{"compound": "tetragonal Ga2AlN3", "space_group": "P-4m2", "method": "DFT-HSE06", "calculated width of the largest electronic gap close to E_F [eV]": 3.705, "calculated electronic gap between occupied and empty levels [eV]": 3.705, "experimental value": "Ga2AlN3 (alloy, P63mc): band gap = 4.09 eV (film, photoluminescence peak)"}
{"compound": "orthorhombic Ta4Re3Ir", "space_group": "Pmmm", "method": "DFT-PBEsol", "density of electronic states g(E) within roughly 0.4 eV on either side of the Fermi level [states/eV per atom]": 0.620, "modulus of rigidity (Hill average) [GPa]": 126.1, "Young's modulus E in the Hill approximation [GPa]": 331.7, "maximum phonon frequency at Γ (simulation cell) [cm-1]": 209.0, "VRH Poisson's ratio": 0.315, "polycrystalline P-wave velocity [km s⁻¹]": 4.929}
{"compound": "tetragonal Ba2ZrTiO6", "space_group": "P4mm", "system": "neutral Zr interstitial, 30-atom supercell, referenced to the pure elements", "method": "MACE-MPA-0 (machine-learned potential)", "formation energy E_f [eV]": 5.42}
{"compound": "tetragonal MgIr8", "space_group": "I4/mmm", "system": "(110) slab, t_film = 11.5 Å", "method": "DFT-r2SCAN", "surface energy γ [J/m^2]": 2.99}